First-principles data

As measured, LiGaSe2 (Pna21) has a band gap of 3.3 eV (powder, diffuse reflectance). We ran GW (G0W0 from HSE06) on LiGaSe2 (P-4m2) and found that its computed Eg (direct) is 3.142 eV.
We ran HSE06 hybrid DFT on SrHOI (P6_3mc, No. 186) (at 1.5 GPa) and found that its computed Eg (direct) is 4.779 eV.
In the lab, unstrained BeO (P63mc) shows a band gap of 10.6 eV. When BeO (beryllium oxide) (F-43m, No. 216) (+1.5% (001) biaxial strain) is calculated with HSE06 hybrid DFT, the computed Eg (direct) is 9.210 eV.
We ran HSE06 hybrid DFT on BiAlPAs (Cc, No. 9) (remark: doubtful) and found that its computed Eg (direct) is 1.121 eV.
When Au3VSe4 (P-43m, No. 215) (+1.5% (110) biaxial strain) is calculated with HSE06 hybrid DFT, the computed Eg (direct) is 1.505 eV, the strain energy Es is 2.077 meV/atom and the mean in-plane stress σ∥ (positive = tensile) is 0.791 GPa.
In the lab, Ga0.2In0.8N (alloy, P63mc) shows a band gap of 0.98 eV (film, 10 K, photoluminescence). When In4GaN5 (Immm, No. 71) is calculated with HSE06 hybrid DFT, the computed Eg (direct) is 1.054 eV.
We ran HSE06 hybrid DFT on Ca2AuAs (Fm-3m) and found that its computed Eg (direct) is 0.371 eV.
When yavapaiite-type BaGeP2O8 is calculated with HSE06 hybrid DFT, the computed Eg (direct) is 6.712 eV.
When GeSi5C6 (P31m) (on the lattice of SnSi5C6) is calculated with GW (G0W0 from r²SCAN), the computed Eg (direct) is 3.290 eV.
When YScAl2N4 (R3m, No. 160) (-2.4% (10-10) biaxial strain) is calculated with r2SCAN meta-GGA, the computed Eg (direct) is 1.562 eV.
We ran MS-PBEl on CdGaSbS (R3m, No. 160) and found that its computed Eg (direct) is 0.342 eV.
In the lab, BN (hexagonal (layered), P63/mmc) shows a smallest direct gap of 6.42 eV (film, 300 K, photocurrent excitation spectroscopy). When w-boron nitride is calculated with HSE06 hybrid DFT, the computed Eg (direct) is 9.948 eV.
When Sc3InN4 (I4/mmm, No. 139) is calculated with DD-RSH-CAM, the computed Eg (direct) is 1.921 eV.
When KRbLaYTe4 (P2/m, No. 10) (+0.8% (001) biaxial strain) is calculated with DD-RSH-CAM, the computed Eg (direct) is 2.574 eV.
When Mg3Zn2Te5 (I-4m2) is calculated with DFT (PBEsol), the computed Eg (direct) is 1.650 eV.
As measured, CdS0.8Te0.2 (alloy, wurtzite, P63mc) has an optical gap of 2.0 eV (film, direct allowed transition, optical transmission). We ran DFT-LDA on Cd5S4Te (I-4m2) and found that its computed Eg (direct) is 0.375 eV.